With HSE06, we obtain for wurtzite AlSb in P6₃mc, no. 186 a cell volume per atom of 29.4 A^3/atom. As measured, AlSb (F-43m) has a volume of 28.86 Å³/atom (diffraction).
With TASK, we obtain for MgSi₄C₄ in R-3m, no. 166 a calculated min. direct gap minus Eg (TASK mGGA) of 2.01 eV.
With r2SCAN+U, we obtain for AgCu₃O₂(0001) in R-3m, no. 166 an ionization potential (IP) of 5.50 eV.
Calculations on CuBe₂AlTe₄ in I-4, no. 82 (temperature: 300) with Boltzmann equation in the hybrid HSE06 yield an average lattice thermal conductivity at 300 K (HSE06) of 17.7 W m-1 K-1, a lattice thermal conductivity along the least conductive direction at 300 K (BTE, HSE06) of 16.81 W m-1 K-1, a ratio of maximum to minimum directional lattice thermal conductivity at 300 K from the Boltzmann transport equation with HSE06 of 1.08, an average phonon linewidth-to-frequency ratio at 300 K from the Boltzmann transport equation with HSE06 of 0.75 % and a relative coherence contribution to the lattice thermal conductivity at 300 K (BTE, HSE06) of 0.33 %.
With r2SCAN, we obtain for Al2WN3 in I4/mmm a D_calc of 8.42 g/cm^3, an energy relative to competing phases of 536 meV per atom, a cohesive energy (E_coh) of 5.63 eV/atom and a D(EF) of 0.17 per eV per atom.
With HSE06, we obtain for CaO₂ in Immm, no. 71 a calculated lowest direct bandgap of 4.66 eV.
With r2SCAN+U, with HSE06's ε∞, we obtain for Mn2TiO6 in P42/mnm a static dielectric constant of 29.9.
Calculations on Ge₅S₁₈ in P2, no. 3 with r2SCAN+rVV10 (remark: without LO-TO splitting) yield a maximum zone-center phonon frequency (no LO-TO splitting) of 485 cm⁻¹.
Calculations on Ba₂CaBi₂ in Cmc2₁, no. 36 (temperature: 300) with Boltzmann equation in PET-MAD, on a structure that the potential relaxed and DFT didn't yield an off-diagonal fraction κOD/κL at 300 K (phonon Boltzmann transport, MLFF) of 6.43 %, a four-phonon scattering rate normalized to the total rate for heat-carrying phonons at 300 K (BTE with MLP force constants) of 9.3 %, a MFP below which phonons contribute 50% of κ_lat at 300 K (ML potential, BTE) of 19.1 nm, a lattice thermal conductivity along the a axis at 300 K from the Boltzmann transport equation with a machine learning interatomic potential of 1.26 W m-1 K-1, a b-axis lattice thermal conductivity at 300 K (machine-learned interatomic potential, phonon BTE) of 0.84 W m-1 K-1 and a phonon thermal conductivity along the c axis at 300 K from the BTE with an ML potential of 0.93 W m-1 K-1.
With r2SCAN, we obtain for TaO₂Br in Im-3, no. 204 a modulus of rigidity of 19 GPa and a modulus of elasticity in tension of 52 GPa.
Calculations on CuAu₂TaTe₄ in P-42m, no. 111 with r2SCAN yield an electronic part of the relative permittivity at the r²SCAN level of 9.47.
Calculations on NaLiPdH₆ in F-43m, no. 216 with r2SCAN+rVV10 yield a calculated band gap of 2.84 eV.